Crystal; Symmetry; System; lab value; Theory; Remark; Volume [Å³/atom]
WPtCd; No. 129; under biaxial strain of -1.5% in the (001) plane; -; MACE-MPA-0 (machine-learned potential); -; 16.8
cadmium indium sulfide (CdIn2S4); No. 87; -; CdIn2S4 (Fd-3m): volume = 22.48 Å³/atom (diffraction); r²SCAN; -; 26.1
Mo2GeSi3; Amm2; -; -; r²SCAN; -; 13.8
CdGa4P4S; No. 160; -; -; r²SCAN; -; 21.1
AuTaO3; No. 167; -; -; PBEsol+U; -; 12.0
KNaHfF6; No. 149; -; -; r2SCAN+SOC; -; 17.4
beta-Ti3Au; No. 223; -; volume = 16.54 Å³/atom (diffraction); PET-OMat-S (machine-learned potential); -; 16.7
MnPtNi2; C2/m; -; -; SevenNet-0 (machine-learned potential); -; 12.5
Cd2Mg2SSe3; No. 38; -; -; PET-MAD-S 1.6 (machine-learned potential); -; 26.6
Li2Pd3O4; No. 71; -; -; HISS; -; 11.0
BiTlF6; No. 148; under biaxial strain of -1.2% in the (10-10) plane; -; PET-OMat-S (machine-learned potential); -; 19.6
LaAlSe2; No. 4; -; -; r²SCAN; -; 25.2
GaAl2PAs2; No. 156; -; -; PBEsol; -; 22.0
ordered Hf0.5Ti0.5Se2; No. 10; -; -; HSE06+D3(BJ); -; 22.0
HfNbF6; No. 225; -; -; LDA; doubtful: a missing or small moment may come from starting with too little spin, or none; 16.9
Zn6S5Se; No. 160; -; -; PBEsol; -; 19.7